Simulation summary

Al2 Ba2 O5 [P4/mmm] by MACE-MPA-0 (machine-learned potential) -> average volume per atom 14 A^3/atom
Pt1 W8 [I4/mmm], under 4 GPa by r2SCAN -> average volume per atom 16 A^3/atom
Ag4 Co1 [Ibam], ε_[100] = +0.75%, uniaxial by r2SCAN -> average volume per atom 17 A^3/atom
C8 Si5 Ta3 [P3m1] by PBEsol -> average volume per atom 12 A^3/atom
wurtzite MgTe [P63mc], ε_[11-20] = -3%, uniaxial by r2SCAN0 -> average volume per atom 33 A^3/atom; vs experimental value: unstrained MgTe (P63mc): volume = 33.00 Å³/atom (diffraction)
Pd1 Se1 Te3 W1 [P3m1] by PBEsol -> average volume per atom 24 A^3/atom
Mg3NbAu4 [P4/mmm] by HISS -> average volume per atom 17 A^3/atom
Al1 Fe1 Hf1 Rh1 [F-43m] by PBEsol -> average volume per atom 14 A^3/atom
cubic BaVO3 by PBEsol (remark: doubtful) -> average volume per atom 12 A^3/atom
O4 Pt3 [Pm-3n] by r2SCAN -> average volume per atom 13 A^3/atom
Al1 Ga1 S1 Se2 [P1] by PET-OMat-S (machine-learned potential) -> average volume per atom 28 A^3/atom
Ba1 La1 N1 O1 [R3m] by HSE06 -> average volume per atom 20 A^3/atom
Ru6In5Sn [Cmmm], -2% biaxial strain in the (001) plane by r2SCAN -> average volume per atom 16 A^3/atom
Au2 La1 Pt1 [C2/c], ε_[100] = +0.8%, uniaxial by MACE-MPA-0 (machine-learned potential) -> average volume per atom 22 A^3/atom
Al1 Pd3 [Fm-3m] by r2SCAN -> average volume per atom 15 A^3/atom
Ba5 C6 Y1 [C2/m], ε_[010] = -0.75%, uniaxial by PET-OMAD-S (machine-learned potential) -> average volume per atom 22 A^3/atom